Simulation summary

Within PBE+D3(BJ), WReS3Te (space group #156) is found to have a density of electronic states g(E) within roughly 0.2 eV on either side of the Fermi level of 0.426 states/eV per atom, a spin polarisation in the vicinity of the Fermi level of 9.32 % and a maximum site-projected spin moment of 0.346 μ_B. Within PBEsol, MgMn6Sn6 (space group #191) is found to have a maximum site-projected spin moment of 2.284 μ_B. Experimentally, it has an ordered moment of 2.32 μB (powder, for Mn, 2 K, neutron diffraction). Within LDA, GeSi3 (space group #156) is found to have a lowest ω_opt(Γ) (< 0 if imaginary) of 87.17 cm⁻¹. Mn3GaN (space group #221) (AFM stacking of FM (111) layers) was studied in PBE, where its cell volume per atom equals 11.0 A^3/atom. When Mn3GaN (Pm-3m) is measured, the volume is 11.85 Å³/atom (diffraction). Within PBEsol, HfZrS4 (space group #115) is found to have a cell volume per atom of 19.9 A^3/atom. Within PBEsol, AgLiS (space group Cmcm) (+1% biaxial strain in the (010) plane) is found to have a computed E_g (direct) of 1.993 eV. Within r²SCAN, an ultrathin sheet of NbReS4 (remark: doubtful: it includes the strain energy of another functional's geometry) is found to have a formation energy from the elements of -1.00 eV per atom. TaNbMn2Ru4 (space group R-3m) was studied in MACE-MPA-0 (machine-learned potential), where its formation energy from the elements equals -0.25 eV per atom. CaZn2Cu3 (space group #65) (+3% uniaxial strain parallel to [100]) was studied in PW91 (remark: doubtful: the k-mesh, or the interpolation on it, may be too coarse), where its density of electronic states g(E) within roughly 0.2 eV on either side of the Fermi level equals 0.436 states/eV per atom. LaAuSb2 (space group P4/nmm) was studied in PBEsol, where its cell volume per atom equals 25.3 A^3/atom. Measurements on LaAuSb2 (P4/nmm) find a volume of 25.66 Å³/atom (diffraction). SnGeO2 (space group #39) was studied in rev-vdW-DF2, where its computed E_g (direct) equals 2.139 eV. Within MACE-MPA-0 (machine-learned potential), HfWCSi (space group #160) (-1% uniaxial strain parallel to [1-100]) is found to have an E(ε) − E(0) of 0.919 meV/atom and a uniaxial tensile stress (negative in compression) of -2.111 GPa. SrSnO3 (space group Imma) (-1.5% biaxial strain in the (001) plane) was studied in PBE, where its E(ε) − E(0) equals 5.369 meV/atom and its average in-plane stress (tensile positive) equals -4.117 GPa. Within GLLB-SC, ZrCl4 (space group P2/c) (at 3 GPa) (remark: doubtful) is found to have a harmonic mean of the directional hole effective masses of 1.425 m₀. Within PBEsol, Ba2ZrTiO6 (space group P4/mmm) (+1.5% biaxial strain in the (001) plane) is found to have a cell volume per atom of 14.0 A^3/atom. Within rev-vdW-DF2, BaSrHf2O6 (space group P4/mmm) is found to have a computed E_g (direct) of 4.085 eV.